DFT results

Formula	Space group	System	Theory	Remark	Result	lab value
tetragonal tantalum disilicide (TaSi2)	No. 139	(101)-oriented surface, 9.1 Å film	SevenNet-0 (machine-learned potential)	-	surface energy 1.2 J/m2	-
orthorhombic Ba2SnPbZr4O12	No. 38	-	GGA-PBEsol	-	formation energy -3.0 eV/atom	-
monoclinic ordered Sb2Se1.5Te1.5 (010) surface	No. 12	8.3 Å film	PBEsol+D3	-	electron affinity 3.8 eV	-
triclinic MgH2MoO5	No. 2	neutral vacant O site (VO) (site 2 of 5), 36-atom cell, from the pure elements	RPBE	doubtful: it includes the strain energy of another functional's geometry	formation energy 5.0 eV	-
monoclinic PdPt2Co3O6	No. 12	-	PET-OMAD-S (machine-learned potential)	-	energy of mixing from PdCoO2 and PtCoO2 in the R-3m structure 0.304 meV/atom	-
trigonal ordered In0.25Ga0.75Se0.5S0.5	No. 156	As substituting for Se (AsSe) (site 1 of 2), 1 in 8	PBE+D3(BJ)	doubtful: the moment doesn't fit the electron count, so bands are partly filled on this k-mesh	net spin moment of the cell 0.557 μB; largest spin moment on one atom 0.056 μB	-
tetragonal Al6P5As	No. 115	neutral P-on-As antisite (PAs), 48-atom cell	HSE06 hybrid DFT	-	computed widest gap near the Fermi level 2.152 eV; computed gap between filled and empty levels 2.152 eV	-
orthorhombic TaW (100) surface	No. 65	8.1 Å film	GGA-PBEsol	-	work function 3.3 eV	-
chalcopyrite silver gallium selenide	-	S substituting for Se (SSe), 1 in 16	GGA-PBE	-	substitution energy -0.1 eV	-
4H-silicon carbide	No. 186	-	non-SCC DFTB (tight binding)	-	volume 11 Å³/atom	SiC (R3m): volume 10.33 Å³/atom (diffraction)
rhombohedral SnZnSe2	No. 160	atomically thin sheet, 1 layer	r²SCAN+D3(BJ)	-	computed band gap 1.5 eV	-
monoclinic ordered PtS0.5SeTe0.5	No. 8	-	GGA-PBE	-	shortest distance between two atoms 2.474 Å	-
NbCd3	Pm-3m	(111) surface, 7.3 Å film	r2SCAN meta-GGA	-	computed band gap 0.0 eV	-
rhombohedral GeBi2S2Te2	No. 160	-	rev-vdW-DF2	-	formation energy -0.3 eV/atom	-
hexagonal Y2SSe2	No. 187	Bi substituting for S (BiS), under -1% of biaxial strain in the (0001) plane (on the ordered crystal's own axes), 1 in 7	GGA-PBEsol	-	computed gap between filled and empty levels 0.000 eV	-
monoclinic Au6Ag (001) surface	No. 12	12.7 Å film	PBE+D3	-	work function 5.0 eV	-
hexagonal NbWSe4	No. 187	neutral Nb-on-W antisite (NbW), 24-atom cell, from the pure elements	PET-MAD-S 1.6 (machine-learned potential)	doubtful: it includes the strain energy of another functional's geometry	formation energy -1.2 eV	-
CoNiAl2	P21	-	PET-OMat-S (machine-learned potential)	without LO-TO splitting	highest zone-center phonon frequency 395 cm-1	-
trigonal GaBP2 (11-20) surface	No. 156	7.0 Å film	PBE+D4	doubtful: it includes the strain energy of another functional's geometry	surface energy 0.8 J/m2	-
trigonal SnSi2CGe2	No. 156	Bi substituting for Sn (BiSn), 1 in 4	GGA-PBE	doubtful: the moment doesn't fit the electron count, so bands are partly filled on this k-mesh	net spin moment of the cell 0.638 μB; largest spin moment on one atom 0.049 μB	-
monoclinic ordered Ge0.5Si0.5O2	No. 4	-	PBEsol+D3(BJ)	doubtful: it includes the strain energy of another functional's geometry	formation energy -2.1 eV/atom	-
HfSiC2	R3m	Ga substituting for Si, 1 in 7	MACE-MPA-0 (machine-learned potential)	-	substitution energy 0.6 eV	-
orthorhombic ordered Ga1.5Al0.5NAs	No. 35	-	DFT-LDA	-	density 5.433 g/cm³; mean distance to the nearest neighbour 2.084 Å; lattice constant a 7.060 Å; lattice constant b 7.116 Å; lattice constant c 5.038 Å; mean distance from As to its 4 nearest neighbours 2.353 Å	-
monoclinic CoPtNi2Si4 (100) surface	No. 11	7.7 Å film	r²SCAN+rVV10	-	density of states within about 0.2 eV of the Fermi level 0.402 states/eV per atom	-